When a C atom (in C9H17N2O3Zr; bonded to 3 H and N; one of 4 alike) of the adsorbed product of the step O-Zr(C5H5)(NMe2)2* + O3 → O-Zr(NMe2)2(C5H5O3)* (earlier: ZrCp(NMe2)3 binds at O-H and loses NMe2 as HNMe2) on hydroxylated monoclinic ZrO2(-111) surface (4.5 bridging OH/nm²) (coverage 0.75 per nm²) is calculated with HSE06 ΔSCF on r2SCAN+rVV10 geometries (remark: its lab check passed, but had no case like this; the product may have lower forms), the C 1s XPS binding energy referred to the vacuum level of the surface before adsorption and calibrated to a single measured peak is 290.01 eV.
We ran r2SCAN on an O atom (bonded to 2 In and 2 Zn; 3.02 Å from the defect) at an O vacancy holding one H (charge +1; as H on metal; the missing O was bonded to 3 In and 1 Zn; nearest metals Zn at 1.7 Å, In at 2.2 Å, In at 2.5 Å, In at 2.6 Å and In at 3.4 Å) in amorphous oxide with a metal composition of In:Ga:Zn = 3:1:2 (remark: not checked against measurements; a learned potential made the glass; includes a lasting rearrangement of the glass; without the cell's charged background, about 0.2 eV higher per unit of positive charge; with the core hole its sign may differ) and found that its initial-state ΔBE(O 1s) vs. the O mean in the defect-free film is 0.26 eV and its initial-state chemical shift of the O 1s XPS binding energy from the same atom's defect-free value is 0.16 eV.
We ran r2SCAN+rVV10 on a 6-atom Ru cluster on Si(111), with one CH3 on each top Si atom (lowest heaped or upright form) and found that its shortest Ru-Ru bond length in the cluster is 2.24 angstrom, its nearest-neighbour distance to surface H is 2.04 angstrom, its Bader charge transfer from the cluster to the support (positive when the cluster loses electrons) is 0.14 e, its net spin magnetisation of the cluster by Hirshfeld partitioning is 3.9 μ_B and its adhesion energy relative to the free cluster frozen in its supported geometry (positive = bound) is 1.66 eV.
We ran r2SCAN+rVV10 on AlCl3 adsorption on TiN(111) carrying a complete F overlayer in the positions of the next N plane (coverage 1.08 per nm², intact) (remark: an idealized termination; at best metastable, as a reacted form is lower in r2SCAN+rVV10) and found that its net Bader charge of the adsorbate is 0.05 e and its ΔWF on adsorption is 1.27 eV.
We ran ωB97M-V//r2SCAN+rVV10 on the ligand transfer O* + Htfac → O-H* + tfac* (tfac = trifluoroacetylacetonate), which hands tfac to a top Si atom (originally bonded to 4 O) on amorphous SiO2 bearing 1.4 free OH groups per nm² (1.45 nm² cell) (remark: not checked against measurements; one patch of a glass that a learned potential made; other bonds change too; the site is in a strained three-membered ring; the surface is metastable, as it has a lower form) and found that its backward reaction barrier is 1.51 eV.
We ran r2SCAN on missing O atom with N added, near the boundary of amorphous Al2O3 on amorphous InGaZn4O7 (0.4 Å into the amorphous Al2O3 from interface 2) (remark: one site in one model; a metastable level in HSE06; the same calculation in HSE06 missed its lab check) and found that its E_t − E_v (+1/0), a-InGaZn4O7 is 0.41 eV and its E_t − E_v (0/-1), a-InGaZn4O7 is 0.76 eV.
We ran HSE06 on interstitial indium (In_i) diffusion in m-HfO2 (path: the lowest for long-range travel within one plane, charge +3) (remark: not checked against measurements) and found that its migration energy ΔE_m is 2.30 eV.
We ran PBEsol + Boltzmann transport with a constant relaxation time on LuNi2Ge2 (I4/mmm) (r2SCAN structure) (remark: the same calculation in r2SCAN missed its lab check on Hall coefficients for a constant mean free path; the mean Hall coefficient's sign depends on the scattering that is assumed) and found that its ordinary Hall coefficient for B ∥ a and ω_cτ ≪ 1 at 295 K (R_H < 0 for electrons) is 1.67 ×10⁻¹⁰ m³/C, its ordinary part of the weak-field Hall coefficient at 295 K for H//c (R_H < 0 if electron-like) is -1.12 ×10⁻¹⁰ m³/C and its ordinary ⟨R_H⟩ (295 K, B → 0, orientation average) is 0.740 ×10⁻¹⁰ m³/C.
When an O atom (of a hydroxyl; neighbours Zn at 1.99 Å (which has 4 O), Zn at 2.13 Å (4 O), In at 2.29 Å (6 O); H at 0.989 Å; 0.99 Å from the defect) at interstitial H (charge +1; as a hydroxyl; nearest metals Zn at 2.5 Å, Zn at 2.5 Å, In at 2.7 Å, In at 2.9 Å and Zn at 3.1 Å) in amorphous In-Zn oxide (In:Zn = 1:2) is calculated with HSE06 ΔSCF on r2SCAN geometries (remark: a learned potential made the glass; includes a lasting rearrangement of the glass; without the cell's charged background, about 0.2 eV higher per unit of positive charge), the O 1s core-level binding energy shift relative to the O average in the defect-free film is 1.89 eV.
When gaseous InH(NH2)2⁺ (doublet, cation of: diamidohydridoindium) is calculated with ωB97X-D3(BJ), the net Hirshfeld charge on the In atom is 0.82 e, the Hirshfeld partial charge on the terminal hydrogen bound to the central indium is -0.04 e, the q_min (Hirshfeld, one amido ligand) is -0.09 e, the highest Hirshfeld charge on an NH2 ligand is 0.32 e, the Hirshfeld spin on In is 0.02 and the spin population (Hirshfeld) of the terminal hydrogen attached to the central indium is 0.00.
We ran HSE06 on the nitrogen vacancy next to carbon on the nitrogen site in β-Si3N4 (charge +1, spin 1/2, on the N site with 3 Si at a mean 1.74 Å and the N site with 3 Si at a mean 1.74 Å, about C1 symmetry, nucleus: Si with 2 N at 1.74 Å and 1 C at 1.85 Å, 1.85 Å from the atom with the most spin) (remark: this charge is never the stable one; the isotropic part lacks core polarization) and found that its ²⁹Si principal hyperfine coupling constant (smallest in magnitude) is 32.9 MHz, its ²⁹Si A-tensor principal component of second-largest magnitude is 33.3 MHz and its largest-magnitude principal component of A(²⁹Si) is 36.6 MHz.
When interstitial H in a stack of monoclinic HfO2(010) between W(110) electrodes (2.0 Å from the electrode's outer plane at interface 1, 9.4×10¹³ per cm²) is calculated with PBEsol (remark: one site in one model; only its sign was checked against measurements), the shift in electron barrier height (positive if the EWF increases) is 0.01 eV.
We ran rev-vdW-DF2 on SiN(C(CH3)(NCH3))(CH3) on Ru(10-11) (remark: this method missed its lab check; some starts fell apart, so it may be short-lived) and found that its formation energy relative to CH4(g), NH3(g), SiH4(g) and H2(g) is 0.30 eV.
When fluorine on the nitrogen site next to fluorine on the nitrogen site in wurtzite GaN (charge +2, atom: F with 3 Ga at 2.05 to 2.15 Å and 1 F at 2.53 Å, part of the defect) is calculated with r2SCAN ΔSCF (remark: such values missed their lab check, which had only other elements), the F 1s core-level shift with respect to F_N in the +2 charge state is -0.28 eV, the F 1s initial-state CLS vs. F_N (q = +2) is -0.47 eV and the final-state relaxation contribution to the F 1s BE shift (reference: F on the N sublattice at charge +2) is 0.19 eV.
When zinc on the tantalum site in B-Ta2O5 (in the growth that favours it most, with chemical potentials relative to the elements of -2.42 eV for Zn and -8.07 eV for Ta) is calculated with r2SCAN with HSE06 band edges (remark: not converged with the cell's size; a lower state may be missing; not checked against measurements), the formation energy at the VBM for charge state +3 is 1.54 eV.
When adsorbed CH3CH2CH2CH3 on Al/Rh-terminated RhAl(110) is calculated with rev-vdW-DF2 (remark: this method missed its lab check on binding energies), the Gibbs free energy change on adsorption (harmonic) at 200 °C and 10 Pa is 0.63 eV, the Gibbs free energy change on adsorption (harmonic) at 300 °C and 10 Pa is 0.86 eV and the Gibbs free energy change on adsorption (harmonic) at 400 °C and 10 Pa is 1.09 eV.
When the reaction TaH3Cp2* + H* → TaH2Cp2* + H2* on Si-terminated TaSi2(10-12) is calculated with harmonic transition-state theory on r2SCAN+rVV10//rev-vdW-DF2 (remark: the same calculation in rev-vdW-DF2 missed its lab check on barriers), the log10 of the site-normalized forward rate constant in s⁻¹ at unit coverages, 200 °C is 2.0, the log10 of the site-normalized forward rate constant in s⁻¹ at unit coverages, 300 °C is 3.9, the log10 of the site-normalized forward rate constant in s⁻¹ at unit coverages, 400 °C is 5.2 and the log10 k_b (s⁻¹ per site, unit coverages) at 300 °C is -1.2.
We ran optB88-vdW//rev-vdW-DF2 on Ti(cyclo[CCHCHCHCH])(CH3)2Cp adsorbed on Si-terminated C54-TiSi2(111) (remark: the same calculation in rev-vdW-DF2 missed its lab check) and found that its E_form (ref. Ti(s), CH4(g), H2(g)) is 10.51 eV.
When a Zn atom (bonded to 4 O; 3.76 Å from the defect) at an O vacancy holding one H (charge +1; as H on metal; the missing O was bonded to 1 Ga and 3 Zn; nearest metals Ga at 1.9 Å, Zn at 2.1 Å, Zn at 2.7 Å, Zn at 3.3 Å and Zn at 3.4 Å) in a-InGaZnO4 (low density, 5.53 g/cc) is calculated with LAK on r2SCAN geometries (remark: such values missed their lab check; a learned potential made the glass; the sign means little, as η is near 1), the electric quadrupole interaction constant C_Q(⁶⁷Zn) is 26.3 MHz.
We ran HSE06//r2SCAN+rVV10 on the removal of one surface atom as H2O(g) on initially bare bixbyite In2O3(111), after adsorbing 1.7 HCl per nm² (1.78 nm² cell) (remark: not checked against measurements; an upper bound) and found that its E_removal (easiest site found, any ligands from the surface) is 2.37 eV.
We ran RPBE//r2SCAN+rVV10 on the reaction Hf(MeCp)2Me(OMe) → Hf(MeCp)2Me* + OMe* (Hf(MeCp)2Me(OMe) = methoxo(methyl)bis(methylcyclopentadienyl)hafnium) on bare Mo(110) slab (1.12 nm² cell) (remark: r2SCAN+rVV10 missed its lab check on barriers; a higher saddle may lie on the way; crowded by its periodic images; the adsorbed molecule has a nearly broken bond) and found that its ΔE‡ (from the adsorbed state) is 0.80 eV.
We ran rev-vdW-DF2 on the dissociation of adsorbed CH2CH into adsorbed C2H2 and H on Mo/N-terminated β-Mo2N(001) and found that its breaking C-H bond distance at the TS is 1.77 angstrom, its ν‡ (magnitude of the imaginary frequency, fixed slab) is 572 cm^-1, its net adsorbate charge at the transition state from Bader analysis is -1.07 e and its zero-point energy correction to the forward activation energy is -0.09 eV.
In the lab, Sc3OsC4 (Immm) shows a = 3.328, b = 4.48, c = 12.359 Å (powder X-ray diffraction, on the paper's own axes). We ran r2SCAN on Sc3OsC4 (Immm) (axes a < b < c) and found that its a is 3.341 angstrom, its unit-cell edge length b is 4.472 angstrom and its lattice parameter c is 12.345 angstrom.
We ran LDA on a 4-layer stack of BN in Ab Ca Bc Cb stacking (sites lettered from the bottom, anions in capitals) (remark: not checked against measurements) and found that its van der Waals gap between the facing atomic planes of layers 1 and 2 from the bottom is 3.228 angstrom, its van der Waals gap between the facing atomic planes of layers 2 and 3 from the bottom is 3.228 angstrom and its van der Waals gap between the facing atomic planes of layers 3 and 4 from the bottom is 3.248 angstrom.